Computed values

We ran vdW-DF-cx on Pd5Ag2 (space group C2/c) and found that its density of states within about 0.4 eV of the Fermi level is 1.342 states/eV per atom. We ran r²SCAN on Pd$_{3}$In (space group Fmmm) and found that its volume is 16.1 Å³/atom. When a (001) surface slab of Pd$_{4}$Au$_{3}$ (thickness ≈ 10 Å, indexed as {110} in the underlying cubic cell) is calculated with DFT-LDA, the density of states within about 0.2 eV of the Fermi level is 1.243 states/eV per atom. We ran HISS on the (11-20) surface of Ti6GaC (space group R-3) (7.7 Å film) and found that its theoretical band gap is 0.00 eV. We ran r²SCAN on Ni substituting for Ir (next to 3 Al and 6 Th) in ThIrAl (space group P31m) (1 in 9) and found that its lattice constant a is 7.172 Å, its lattice constant c is 4.147 Å, its mean distance from the doped site to its 9 nearest neighbours is 2.926 Å and its change in volume per atom is -0.613 %. When Te substituting for Cl (Te$_{\mathrm{Cl}}$) in Sb$_{4}$O$_{5}$Cl$_{2}$ (space group P2$_{1}$/c) (1 out of 8) is calculated with DSH, the theoretical widest gap near the Fermi level is 1.836 eV, the theoretical gap between filled and empty levels is 1.635 eV, the net spin moment of the cell is 1 μB and the largest spin moment on one atom is 0.458 μB. Experimentally, undoped Sb4O5Cl2 (P21/c) has a band gap of 3.4 eV (powder, UV-vis absorption edge). We ran HSE on a neutral Pd antisite on the Si site (Pd$_{\mathrm{Si}}$) in SrMgPdSi$_{2}$ (space group I$\bar{4}$m2) (vs. pure elements, 25 atoms/cell) (remark: doubtful: it includes the strain energy of another functional's geometry) and found that its formation energy is -0.12 eV. We ran GGA-PBEsol on the (110) CrCo$_{4}$ surface (space group I4/m) (7.7 Å thick film) (remark: doubtful) and found that its density of states within about 0.2 eV of the Fermi level is 1.684 states/eV per atom, its spin polarisation near the Fermi level is -31.58 % and its largest spin moment on one atom is 1.584 μB.